First-principles data

Formula & Symmetry & Case & Theory & Remark & Result & experimental value \\
\hline
NaNi$_5$O$_6$ & C2/m & - & r²SCAN & - & net spin moment 0.8 μ_B/atom & - \\
Ag$_2$PdSn & P3m1 & - & PET-OMat-S (machine-learned potential) & - & bulk modulus B 77 GPa & - \\
TaNbO$_5$ & Cm & (001)-plane biaxial strain: -2.25% & r²SCAN & - & V/N 17 A^3/atom & - \\
SnCd2S3 & I4/mmm & - & GGA-PBE & doubtful & density of electronic states g(E) within roughly 0.2 eV on either side of the Fermi level 0.127 states/eV per atom & - \\
antifluorite Rb$_2$S & Fm-3m & (001)-plane biaxial strain: -2% & GGA-PBE & - & V/N 39 A^3/atom & unstrained Rb2S (Fm-3m): volume = 37.31 Å³/atom (diffraction) \\
MgSnSe$_2$ & P4/nmm & - & PBE0@PBE & - & calculated VBM–CBM gap 1.2 eV & - \\
FeCoPtNi & Pmmm & - & optB88-vdW & - & density of electronic states g(E) within roughly 0.2 eV on either side of the Fermi level 0.684 states/eV per atom; spin polarisation of the electronic states near the Fermi level -36.90 %; largest single-site spin moment (m$_{max}$) 2.821 Bohr magnetons & - \\
CsBiMo2O8 & P-3m1 & on the lattice of CsInMo2O8 & GGA-PBEsol & doubtful & harmonic average of the effective mass of holes over crystal directions 1.669 m0 & - \\
AgIn & P3m1 & - & GGA-PBEsol & doubtful: the k-mesh, or the interpolation on it, may be too coarse & density of electronic states g(E) within roughly 0.2 eV on either side of the Fermi level 0.331 states/eV per atom & - \\
rocksalt RbF & - & - & GLLB-SC & - & harmonic average of the effective mass of holes over crystal directions 3.400 m0 & - \\
K$_3$ClI$_2$ & P-3m1 & - & MACE-MPA-0 (machine-learned potential) & - & softest optical mode frequency at q = 0 (negative if unstable) 39.79 cm-1 & - \\
beta-MgCl$_2$ & P-3m1 & - & LDA & - & V/N 21 A^3/atom & volume = 22.68 Å³/atom (diffraction) \\
spinel Ge$_3$N$_4$ & - & - & r²SCAN & - & calculated minimum direct band gap 2.674 eV & - \\
HfZr$_3$Si$_3$Ge & Pm & - & MACE-MPA-0 (machine-learned potential) & - & softest optical mode frequency at q = 0 (negative if unstable) 102.1 cm-1 & - \\
HfVS$_4$ & - & ultrathin sheet, -0.8% in-plane uniaxial strain perpendicular to the shortest lattice vector & GGA-PBE & - & net spin moment 0.2 μ_B/atom & - \\
Bi2Se3 & - & sheet & HSE06@PBE & - & calculated minimum direct band gap 1.784 eV & - \\
ordered W$_{0.5}$Mo$_{0.5}$Te$_2$ & P2$_1$/m & uniaxial [100] strain of +4.5%, laterally clamped & PBE+D3(BJ) & - & mean nearest-neighbour distance 2.744 Å; min. Mo–1NN distance 2.705 Å; longest Mo bond length in the first coordination shell 2.975 Å & - \\
WGeO4 & Pnna & +0.5% biaxial strain in the (010) plane & r²SCAN & - & strain energy 0.252 meV atom⁻¹; average in-plane normal stress (+ tensile, − compressive) 0.924 GPa & - \\
WMoS$_2$Se$_2$ & P-6m2 & uniaxially strained by -1% along [1-100] & GFN1-xTB (tight binding) & doubtful: it relaxed to a cell whose proportions differ from the given one's by over 8% & V/N 18 A^3/atom & - \\
KTlBr$_2$ & P-3m1 & - & LAK & - & calculated VBM–CBM gap 3.8 eV & - \\
PbGe$_3$S$_4$ & Pm & at the lattice parameters of PbGe$_3$Se$_4$ & r²SCAN & - & calculated minimum direct band gap 1.538 eV & - \\
InAlN2 & P4/mmm & - & GGA-PBEsol & - & V/N 11 A^3/atom & - \\
Hf$_3$Zr$_2$C$_2$N$_3$ & Cm & - & PET-OMAD-S (machine-learned potential) & without LO-TO splitting & top zone-centre optical mode 626 cm-1 & - \\
Sr$_2$CaTi$_3$O$_9$ & Cmmm & uniaxially strained by -2% along [010] & LDA & - & strain energy 4.456 meV atom⁻¹; uniaxial tensile stress (negative in compression) -6.066 GPa & - \\